Compound; Space group; Case; Theory; Remark; Result; experimental value
wurtzite indium(III) antimonide; P6_3mc; -; PET-MAD-S 1.6 (machine-learned potential); -; V/N 35.0 A^3/atom; InSb (F-43m): volume = 33.98 Å³/atom (diffraction)
fluorite-type stannic oxide; -; lattice parameters set to ZrO2 values; GGA-PBEsol; -; "⟨dNN⟩ 2.188 Å; average of the 8 shortest interatomic distances from the Sn site 2.188 Å"; -
ordered Sn0.125Si0.875; R3; -4.5% isotropic strain within the (11-20) plane; GFN1-xTB (tight binding); -; "E(ε) − E(0) 43.83 meV/atom; mean biaxial stress (tension positive) -7.422 GPa"; -
ordered PtGe0.375Si0.625; Pm; +1% isotropic strain within the (001) plane; GGA-PBE; -; "D(E) averaged from about 0.4 eV below to about 0.4 eV above EF 0.271 states/eV per atom; E(ε) − E(0) 1.944 meV/atom; mean biaxial stress (tension positive) 2.235 GPa"; -
Ta3HfSi4; Pmm2; -; PET-OMat-S (machine-learned potential); -; V/N 16.6 A^3/atom; -
NiCo4Fe5; P4/mmm; -; RPBE; -; "D(E) averaged from about 0.2 eV below to about 0.2 eV above EF 0.846 states/eV per atom; spin polarization near EF -67.92 %; largest single-site spin moment (m_max) 2.803 μ_B"; -
ordered Ge0.375Si0.625; Pmm2; +1.5% isotropic strain within the (001) plane; GFN1-xTB (tight binding); -; "E(ε) − E(0) 3.715 meV/atom; mean biaxial stress (tension positive) 1.706 GPa"; -
zinc-blende CuCl; F-43m; -; MS2; without LO-TO splitting; highest phonon wavenumber at q = 0 (without LO–TO splitting) 154 cm⁻¹; highest zone-centre phonon = 166 cm⁻¹ (4.2 K, inelastic neutron scattering)
AlFeF5; Immm; -; PET-OMat-S (machine-learned potential); -; V/N 12.3 A^3/atom; volume = 11.71 Å³/atom (diffraction)
Ga2AlPAs2; I-4m2; -; GGA-PBE; -; directional harmonic mean hole mass ⟨1/mh*⟩⁻¹ 0.181 m_e; -
cubic caesium germanium bromide; Pm-3m; -; GGA-PBEsol; -; "c44 10.65 GPa; Voigt-Reuss-Hill Poisson ratio ν_VRH 0.266; speed of sound (longitudinal, polycrystalline) 3.196 km/s; polycrystalline transverse sound velocity 1.805 km/s; θD from elastic constants 187.1 K"; -
BPS4; I222; +3.6% biaxial strain in the (001) plane; r2SCAN+D3(BJ); without LO-TO splitting; highest phonon wavenumber at q = 0 (without LO–TO splitting) 708 cm⁻¹; -
TiTaCN; P3m1; -; PET-OMAD-S (machine-learned potential); -; minimum optical phonon frequency ω_min at the Γ point (imaginary modes negative) 162.4 cm⁻¹; -
BaCd2P2; P-3m1; -; PET-OMAD-S (machine-learned potential); -; enthalpy of formation -0.60 eV per atom; -
HfZr2SiO8; C2/m; -2% uniaxial strain along [100]; GGA-PBEsol; -; "minimum optical phonon frequency ω_min at the Γ point (imaginary modes negative) 16.73 cm⁻¹; ε∞ (isotropic average) 4.849; orientationally averaged refractive index in the long-wavelength limit 2.202"; -
LaRbS2; R-3m; -1.2% isotropic strain within the (10-10) plane; r²SCAN; without LO-TO splitting; highest phonon wavenumber at q = 0 (without LO–TO splitting) 246 cm⁻¹; -
β-HGaO2; -; +1% isotropic strain within the (001) plane; GGA-PBEsol; -; "E(ε) − E(0) 1.645 meV/atom; mean biaxial stress (tension positive) 3.263 GPa"; -
Al3Ga2ScN6; C2/m; -; GGA-PBEsol; -; "polycrystalline transverse sound velocity 5.627 km/s; θD from elastic constants 885.0 K"; -
CoMgO2; P3m1; -; r2SCAN+rVV10; "not the ground state; doubtful: it includes the strain energy of another functional's geometry"; enthalpy of formation -2.04 eV per atom; -
Ge7Sn; P3m1; -; GGA-PBEsol; -; V/N 24.3 A^3/atom; -
Ba3B2Mn3O12; P-62m; -; PBE+U; -; magnetization M 0.45 μ_B/atom; -
Ni2PdPtGe4; Pm; +2% isotropic strain within the (001) plane; WC; doubtful: the average over energy may be far from the value at the Fermi level itself, and can even change the other way; D(E) averaged from about 0.2 eV below to about 0.2 eV above EF 0.294 states/eV per atom; -
VZrHfSe6; -; two-dimensional (2D) nanosheet; GGA-PBEsol; -; "lattice parameter along the a axis 4.127 Å; ⟨dNN⟩ 2.671 Å; distance between the outermost atomic planes 10.80 Å; shortest center-to-vertex distance in the Se coordination polyhedron 2.569 Å; d_max from Se to its first coordination shell 2.971 Å"; -
AlInAsSb; R3m; -; PET-OMAD-S (machine-learned potential); -; enthalpy of formation -0.14 eV per atom; -
ilmenite (FeTiO3); -; -; LAK; doubtful: it includes the strain energy of another functional's geometry; enthalpy of formation -2.64 eV per atom; formation enthalpy = -1233.3 kJ/mol (ilmenite, 298 K)
cubic vanadium monoxide; -; +3% (110) biaxial strain, out-of-plane dimension fixed; LDA; -; theoretical energy band gap 0.00 eV; -
AlGaScInO6; R3; uniaxially strained by +0.75% along [0001]; MACE-MPA-0 (machine-learned potential); -; V/N 10.9 A^3/atom; -
GaIn2NAs2; P3m1; at 4.5 GPa; GGA-PBE; -; "lattice parameter along the a axis 3.896 Å; unit-cell parameter c 9.949 Å; ρ 5.882 g/cc; ⟨dNN⟩ 2.351 Å"; -
potassium metal (K); R-3m; -; GGA-PBE; -; V/N 73.8 A^3/atom; K (Im-3m): volume = 75.62 Å³/atom (diffraction)
WTiO4; Cmmm; -; GGA-PBE; -; V/N 11.1 A^3/atom; -
vacancy-ordered double perovskite Rb2TiCl6; Fm-3m; -; GGA-PBE; -; "ρ 2.692 g/cc; ⟨dNN⟩ 2.642 Å; lattice parameter along the a axis 10.21 Å; average of the 6 shortest interatomic distances from the Ti site 2.364 Å"; density = 2.92 g/cm³ (298 K), a = 9.94 Å (K2PtCl6 type (J1_1))
iron palladium (FePd); Pm-3m; at 3 GPa; GGA-PBEsol; not the ground state; magnetization M 1.69 μ_B/atom; Fe0.5Pd0.5 (alloy, Fm-3m) at ambient pressure: saturation moment per atom = 1.586 μB